monoclinic MoNb6 [C2/m] was studied in DFT-r2SCAN, where its lattice constant a equals 10.38 Å, its lattice constant b equals 3.266 Å, its lattice constant c equals 7.353 Å, its density equals 8.800 g/cm³, its mean distance to the nearest neighbour equals 2.794 Å and its β of the conventional cell equals 98.35 °.
Within DFT-PBEsol, tetragonal AgErTe2 [P-421m] (at 2 GPa) is found to have a lattice constant a of 6.802 Å, a density of 8.199 g/cm³, a mean distance to the nearest neighbour of 2.856 Å, a shortest distance from Ag to its first shell of neighbours of 2.832 Å, a longest distance from Ag to its first shell of neighbours of 2.832 Å and a change in volume of -5.018 %. As measured, AgErTe2 (tetragonal, AgGdTe2 type, P-421m) at ambient pressure has a density of 7.6 g/cm³ (single crystal, X-ray).
Within DFT-r2SCAN, monoclinic Ge3Nb2Zr2 [C2/m] is found to have a lattice constant a of 10.66 Å, a lattice constant b of 3.679 Å, a lattice constant c of 7.158 Å, a density of 7.525 g/cm³, a mean distance to the nearest neighbour of 2.695 Å and a β of the conventional cell of 112.8 °.
Within DFT-PBEsol, SrCu2O3 [Pmmn] (+0.8% biaxial strain in the (010) plane) is found to have a lattice constant a of 3.953 Å, a lattice constant b of 11.38 Å, a lattice constant c of 3.527 Å, a density of 5.498 g/cm³, a mean distance to the nearest neighbour of 2.001 Å and a shortest distance from O to its first shell of neighbours of 1.879 Å.
Within DFT-PBEsol, monoclinic AsInNa [C2/m] is found to have a lattice constant a of 10.88 Å, a lattice constant b of 4.113 Å, a lattice constant c of 7.621 Å, a density of 4.792 g/cm³, a mean distance to the nearest neighbour of 2.805 Å and a β of the conventional cell of 120.1 °.
Within DFT-r2SCAN, tetragonal Al8Ir [I4/mmm] (under biaxial strain of -2.25% in the (110) plane) is found to have a lattice constant a of 8.334 Å, a lattice constant c of 3.831 Å, a density of 5.097 g/cm³, a mean distance to the nearest neighbour of 2.683 Å, a shortest distance from Al to its first shell of neighbours of 2.665 Å and a longest distance from Al to its first shell of neighbours of 2.884 Å.
Within DFT-r2SCAN, monoclinic F2O6ScSe2Y [Pm] (under biaxial strain of -0.8% in the (010) plane) is found to have a lattice constant a of 4.219 Å, a lattice constant b of 6.861 Å, a lattice constant c of 6.376 Å, a density of 3.845 g/cm³, a mean distance to the nearest neighbour of 1.837 Å and a shortest distance from Y to its first shell of neighbours of 2.120 Å.
Within r2SCAN+D3(BJ), triclinic C16H4F6P2O2 [P-1] (remark: doubtful: two programs disagree under rVV10) is found to have a lattice constant a of 3.733 Å.
Within DFT-r2SCAN, Y4PtGa3 [Imm2] (at 2 GPa) is found to have a lattice constant a of 3.933 Å, a lattice constant b of 4.304 Å, a lattice constant c of 21.63 Å, a density of 6.892 g/cm³, a mean distance to the nearest neighbour of 2.817 Å and a shortest distance from Pt to its first shell of neighbours of 2.762 Å.
Within r2SCAN+rVV10, monoclinic GeSSnTe [Pm] (uniaxially strained by +3% along [010]) is found to have a lattice constant a of 4.583 Å, a lattice constant b of 4.145 Å, a lattice constant c of 11.24 Å, a density of 5.458 g/cm³, a mean distance to the nearest neighbour of 2.634 Å and a shortest distance from Te to its first shell of neighbours of 2.734 Å.
tetragonal MgMoZr2 [P4/mmm] was studied in DFT-r2SCAN, where its lattice constant a equals 3.440 Å, its lattice constant c equals 6.971 Å, its density equals 6.093 g/cm³ and its mean distance to the nearest neighbour equals 2.934 Å.
Within DFT-r2SCAN, orthorhombic SSn5Te4 [Imm2] (under biaxial strain of -1.5% in the (100) plane) is found to have a lattice constant a of 4.441 Å, a lattice constant b of 30.84 Å, a lattice constant c of 4.528 Å, a density of 6.083 g/cm³, a mean distance to the nearest neighbour of 2.961 Å and a shortest distance from Sn to its first shell of neighbours of 2.761 Å.
chalcopyrite AlCuS2 [I-42d] (under biaxial strain of -2% in the (110) plane) was studied in DFT-r2SCAN, where its lattice constant a equals 5.285 Å, its lattice constant c equals 10.26 Å, its density equals 3.588 g/cm³, its mean distance to the nearest neighbour equals 2.251 Å, its shortest distance from Cu to its first shell of neighbours equals 2.281 Å and its longest distance from Cu to its first shell of neighbours equals 2.293 Å. As measured, unstrained AlCuS2 (I-42d) has a = 5.31, c = 10.42 Å (experimental value quoted from Hahn et al.). As measured, unstrained AlCuS2 (chalcopyrite, I-42d) has a density of 3.47 g/cm³.
Within DFT-PBEsol, Co3Ni7 [Amm2] (+1% uniaxial strain along [100]) is found to have a lattice constant a of 3.508 Å, a lattice constant b of 3.463 Å, a lattice constant c of 17.13 Å, a density of 9.380 g/cm³, a mean distance to the nearest neighbour of 2.427 Å and a shortest distance from Ni to its first shell of neighbours of 2.420 Å.
Within DFT-r2SCAN, Mg2Be2ZnTe5 [R3m] (at 0.5 GPa) is found to have a lattice constant a of 3.980 Å, a lattice constant c of 49.85 Å, a density of 5.611 g/cm³, a mean distance to the nearest neighbour of 2.785 Å, a shortest distance from Mg to its first shell of neighbours of 2.901 Å and a longest distance from Mg to its first shell of neighbours of 2.966 Å.
trigonal Mo2N4VZr [P3m1] was studied in DFT-r2SCAN, where its lattice constant a equals 2.886 Å, its lattice constant c equals 11.31 Å, its density equals 7.940 g/cm³ and its mean distance to the nearest neighbour equals 2.145 Å.
Within DFT-r2SCAN, monoclinic Ge2In4La3 [C2/m] (under biaxial strain of -3% in the (001) plane) is found to have a lattice constant a of 11.89 Å, a lattice constant b of 4.403 Å, a lattice constant c of 9.229 Å, a density of 7.124 g/cm³, a mean distance to the nearest neighbour of 2.819 Å and a shortest distance from In to its first shell of neighbours of 2.661 Å.
Zr2WTiTe8 [C2/m] (-3% biaxial strain in the (100) plane) was studied in r2SCAN+rVV10, where its lattice constant a equals 13.83 Å, its lattice constant b equals 7.408 Å, its lattice constant c equals 6.395 Å, its density equals 7.274 g/cm³, its mean distance to the nearest neighbour equals 2.781 Å and its shortest distance from Zr to its first shell of neighbours equals 2.839 Å.
FeAl12 [Im-3] was studied in DFT-r2SCAN, where its lattice constant a equals 7.398 Å, its density equals 3.113 g/cm³ and its mean distance to the nearest neighbour equals 2.642 Å.
hexagonal Cd3Ga3Ge2Pt [P-62m] (at 6 GPa) was studied in DFT-r2SCAN, where its lattice constant a equals 6.838 Å, its lattice constant c equals 3.978 Å, its density equals 9.140 g/cm³, its mean distance to the nearest neighbour equals 2.658 Å, its shortest distance from Ga to its first shell of neighbours equals 2.617 Å and its longest distance from Ga to its first shell of neighbours equals 3.115 Å.
Within HSE06+D3, monoclinic C22H14N2 [P21/c] (at 1 GPa) is found to have a lattice constant a of 9.310 Å, a lattice constant b of 5.128 Å, a lattice constant c of 14.99 Å, a density of 1.529 g/cm³, a mean distance to the nearest neighbour of 1.155 Å and a shortest distance from C to its first shell of neighbours of 1.077 Å.
monoclinic O4PdTc [P21/c] (under biaxial strain of -1.5% in the (001) plane) was studied in DFT-r2SCAN, where its lattice constant a equals 5.481 Å, its lattice constant b equals 4.477 Å, its lattice constant c equals 5.662 Å, its density equals 6.928 g/cm³, its mean distance to the nearest neighbour equals 1.911 Å and its shortest distance from O to its first shell of neighbours equals 1.874 Å.
Within DFT-HSE06, orthorhombic Br4Li2Mg [Cmmm] (uniaxially strained by -0.8% along [010]) is found to have a lattice constant a of 7.843 Å, a lattice constant b of 10.96 Å, a lattice constant c of 3.867 Å, a density of 3.577 g/cm³, a mean distance to the nearest neighbour of 2.684 Å and a shortest distance from Br to its first shell of neighbours of 2.653 Å. When Br4Li2Mg (Cmmm) is measured, a = 7.779, b = 11.043, c = 3.865 Å (318 K, neutron powder diffraction, on the paper's own axes).
trigonal Hg5MgS2Te4 [P3m1] (under biaxial strain of -1.2% in the (0001) plane) was studied in DFT-r2SCAN, where its lattice constant a equals 4.438 Å, its lattice constant c equals 22.18 Å, its density equals 7.031 g/cm³, its mean distance to the nearest neighbour equals 2.702 Å, its shortest distance from Te to its first shell of neighbours equals 2.751 Å and its longest distance from Te to its first shell of neighbours equals 2.853 Å.